{"formula": "orthorhombic Hf2O8TiZr", "sg": "Pmm2, no. 25", "case": "+2% biaxial strain in the (001) plane", "xc": "r²SCANh", "calculated Eg (direct) [eV]": 4.783}
{"formula": "I-AuBr", "sg": "I4_1/amd, no. 141", "case": "+2.4% shear strain between [001] and [100]", "xc": "r²SCAN+D3(BJ)", "calculated Eg (direct) [eV]": 2.129}
{"formula": "ScGaN2", "sg": "P3m1", "case": "at 5 GPa", "xc": "GW (G₀W₀@PBE)", "calculated Eg (direct) [eV]": 3.322}
{"formula": "KScSn2O6", "sg": "Amm2", "case": "at 4 GPa", "xc": "DFT-LDA", "calculated Eg (direct) [eV]": 2.811}
{"formula": "antifluorite GeMg2", "sg": "Fm-3m, no. 225", "measured": "smallest direct gap 1.6 eV (fluorite, Γ15 to Γ1 transition, from optical spectra)", "xc": "GGA-PBE", "remark": "doubtful: the gap is so narrow that the bands may be crossed or inverted", "calculated Eg (direct) [eV]": 0.887}
{"formula": "trigonal AgBr2K", "sg": "P-3m1, no. 164", "case": "+1.5% biaxial strain in the (0001) plane", "xc": "GW (G₀W₀@PBE)", "calculated Eg (direct) [eV]": 4.032}
{"formula": "Ba8As4OH2", "sg": "I4/mmm", "xc": "HSE", "calculated Eg (direct) [eV]": 1.201}
{"formula": "tetragonal Ca2LuO6Ta", "sg": "P4/mmm, no. 123", "xc": "vdW-DF-cx", "calculated Eg (direct) [eV]": 0.451}
{"formula": "orthorhombic AlO4ScZn", "sg": "Imma, no. 74", "case": "on the lattice of ZnGaAlO4", "xc": "vdW-DF-cx+U", "calculated Eg (direct) [eV]": 4.113}
{"formula": "orthorhombic GeO2", "sg": "Ima2, no. 46", "measured": "GeO2 (rutile, P42/mnm): band gap 4.68 eV (10 K, optical absorption)", "xc": "HSE06@PBE", "calculated Eg (direct) [eV]": 5.702}
{"formula": "tetragonal Al3As2Sb", "sg": "I-4m2, no. 119", "xc": "GGA-PBE", "calculated Eg (direct) [eV]": 1.100}
{"formula": "Zn2SeTe", "sg": "R3m", "measured": "ZnSe0.5Te0.5 (alloy, F-43m): band gap 2.12 eV", "xc": "HSE06@PBE", "calculated Eg (direct) [eV]": 1.398}
{"formula": "hexagonal InN", "measured": "band gap 0.7 eV (approximate)", "xc": "B3LYP", "calculated Eg (direct) [eV]": 1.005}
{"formula": "tetragonal N2OTi2", "sg": "I4/mmm, no. 139", "xc": "GGA-PBE", "calculated Eg (direct) [eV]": 1.028}
{"formula": "orthorhombic BaO2Sn", "sg": "Pma2, no. 28", "case": "on the lattice of PbSnO2", "xc": "GGA-PBEsol", "calculated Eg (direct) [eV]": 1.993}
{"formula": "orthorhombic Al3La2O9Sc", "sg": "Cmmm, no. 65", "case": "at 8 GPa", "xc": "GGA-PBEsol", "calculated Eg (direct) [eV]": 2.576}
{"formula": "monoclinic S4SnZr", "sg": "P2/m, no. 10", "xc": "HSE", "calculated Eg (direct) [eV]": 1.296}
{"formula": "hexagonal Cl3K5Se", "sg": "P-62m, no. 189", "xc": "HSE06@PBE", "calculated Eg (direct) [eV]": 1.665}
{"formula": "FeSb2S4", "sg": "Pnma", "xc": "B3LYP", "remark": "doubtful", "calculated Eg (direct) [eV]": 2.058}
{"formula": "orthorhombic Br3Cu2Tl", "sg": "Cmcm, no. 63", "xc": "GGA-PBE", "calculated Eg (direct) [eV]": 1.806}
{"formula": "rhombohedral C2SiZr", "sg": "R3m, no. 160", "case": "at 7.5 GPa", "xc": "GGA-PBEsol", "calculated Eg (direct) [eV]": 0.713}
{"formula": "tetragonal CdO4Sn3", "sg": "P4mm, no. 99", "xc": "HSE", "calculated Eg (direct) [eV]": 1.968}
{"formula": "rock-salt OZn", "sg": "Fm-3m, no. 225", "measured": "OZn (hexagonal, P63mc): band gap 3.3 eV", "xc": "GGA-PBE", "calculated Eg (direct) [eV]": 2.346}
{"formula": "orthorhombic InO4Ta", "sg": "Cmmm, no. 65", "xc": "GW (G₀W₀@PBE)", "calculated Eg (direct) [eV]": 3.777}
{"formula": "orthorhombic HfO4Sn", "sg": "Cmmm, no. 65", "xc": "rSCAN", "calculated Eg (direct) [eV]": 3.043}
{"formula": "rhombohedral AlGa2InS6", "sg": "R3, no. 146", "case": "-1.5% uniaxial strain along [11-20]", "xc": "GW (G₀W₀@PBEsol)", "calculated Eg (direct) [eV]": 2.141}
{"formula": "monoclinic Al4As5Ga3P2", "sg": "Cm, no. 8", "case": "-3% biaxial strain in the (010) plane, other dimensions held", "xc": "GGA-PBEsol", "calculated Eg (direct) [eV]": 1.354}
{"formula": "cubic O4SiTi", "sg": "F-43m, no. 216", "case": "on the lattice of ZrSiO4", "xc": "GW (G₀W₀@LDA)", "calculated Eg (direct) [eV]": 6.370}
{"formula": "InGa6AlN8", "sg": "Pm", "xc": "HSE06@PBE", "calculated Eg (direct) [eV]": 2.723}
{"formula": "tetragonal BGaP2", "sg": "P-4m2, no. 115", "case": "on the lattice of AlBP2", "xc": "HSE06+D3(BJ)", "calculated Eg (direct) [eV]": 1.537}
{"formula": "triclinic K4O4Sn", "sg": "P-1, no. 2", "xc": "HSE06@PBE", "calculated Eg (direct) [eV]": 4.142}
{"formula": "Mo4SSe7", "sg": "P3m1", "case": "+1.6% biaxial strain in the (0001) plane", "xc": "DFT-LDA", "calculated Eg (direct) [eV]": 0.857}